Calculated properties

rhombohedral Sb3AsTe3 (R3m, #160)
functional: r²SCAN+rVV10
mean atomic volume: 30.3 Å3/atom

Heusler SnPd2Er
functional: r²SCAN
mean atomic volume: 18.8 Å3/atom
expt.: volume 18.73 Å³/atom (diffraction)

rhombohedral MnKPO4 (R-3, #148)
functional: r²SCAN+U
mean atomic volume: 14.6 Å3/atom

alpha-CdSO4
functional: r²SCANh
mean atomic volume: 12.2 Å3/atom
expt.: volume 12.12 Å³/atom (diffraction)

cubic InHg2Ac (Fm-3m, #225)
functional: r²SCAN
mean atomic volume: 27.8 Å3/atom

triclinic Al5CrO10H2 (P1, #1)
functional: r²SCAN+U
mean atomic volume: 8.0 Å3/atom

YFe2Co3 (Cmmm)
functional: r²SCAN
mean atomic volume: 14.3 Å3/atom

tetragonal Tl4CsF5 (P4/n, #85)
functional: r²SCAN
mean atomic volume: 22.6 Å3/atom

rhombohedral Lu4Ba3O9 (R32, #155)
functional: r²SCAN
mean atomic volume: 16.3 Å3/atom
expt.: Lu4Ba3O9 (R3): volume 16.24 Å³/atom (diffraction)

rhombohedral TiNiS3 (R-3, #148)
functional: r²SCAN
mean atomic volume: 16.8 Å3/atom

hexagonal AlPt2NaO6 (P6_3/mcm, #193)
functional: r²SCAN
mean atomic volume: 13.6 Å3/atom

Fe4RhP (P-3m1)
functional: r²SCAN
mean atomic volume: 11.9 Å3/atom

orthorhombic Co2Ca2SiC (Immm, #71)
functional: r²SCAN
mean atomic volume: 16.9 Å3/atom

tetragonal TiAg2Cl6 (P4_2/mnm, #136)
functional: r²SCAN+U+rVV10
mean atomic volume: 23.6 Å3/atom

orthorhombic TiO2 (Pmmn, #59)
functional: r²SCAN
mean atomic volume: 11.4 Å3/atom
expt.: TiO2 (P42/mnm): volume 10.41 Å³/atom (diffraction)

tetragonal Al3Cu2SbTe4 (I-4m2, #119)
functional: r²SCAN
mean atomic volume: 27.8 Å3/atom

Ni3Fe2GeO8 (R-3m)
functional: r²SCAN
mean atomic volume: 10.1 Å3/atom

rhombohedral RbScS2O8 (R-3, #148)
functional: r²SCAN
mean atomic volume: 14.7 Å3/atom

tetragonal GaLaSi (I4_1md, #109)
functional: r²SCAN
mean atomic volume: 22.5 Å3/atom

tetragonal CoBe3O4 (I-42m, #121)
functional: r²SCAN+U
mean atomic volume: 8.0 Å3/atom

monoclinic Sc2C3N6 (C2/m, #12)
functional: r²SCAN+D4
mean atomic volume: 13.3 Å3/atom

monoclinic KLi(OH)2·H2O (Cc, #9)
functional: r²SCAN+rVV10
mean atomic volume: 9.0 Å3/atom

LiCrVF6 (P-31c)
functional: r²SCAN+U
mean atomic volume: 10.8 Å3/atom

orthorhombic RuCa2O4 (Pbca, #61)
functional: r²SCAN
mean atomic volume: 12.7 Å3/atom
expt.: volume 12.69 Å³/atom (diffraction)

hexagonal Al2RhB (P6_3/mmc, #194)
functional: PBE
mean atomic volume: 13.1 Å3/atom

HoIr2Si2 (I4/mmm)
functional: r²SCAN
mean atomic volume: 16.2 Å3/atom

Ca2ZnWO6 (I4/m)
functional: HSE06
mean atomic volume: 11.8 Å3/atom

TiMnSb2 (P-3m1)
functional: PBE
mean atomic volume: 21.2 Å3/atom

tetragonal GaMnN2 (I-42d, #122)
functional: r²SCAN
mean atomic volume: 11.5 Å3/atom

monoclinic HgCuO2 (P2_1/c, #14)
functional: r²SCAN
mean atomic volume: 13.1 Å3/atom

Y2AlCrO6 (P21/c)
functional: r²SCAN+U
mean atomic volume: 10.6 Å3/atom

triclinic GaFeCl3 (P-1, #2)
functional: r²SCAN+U+rVV10
mean atomic volume: 22.7 Å3/atom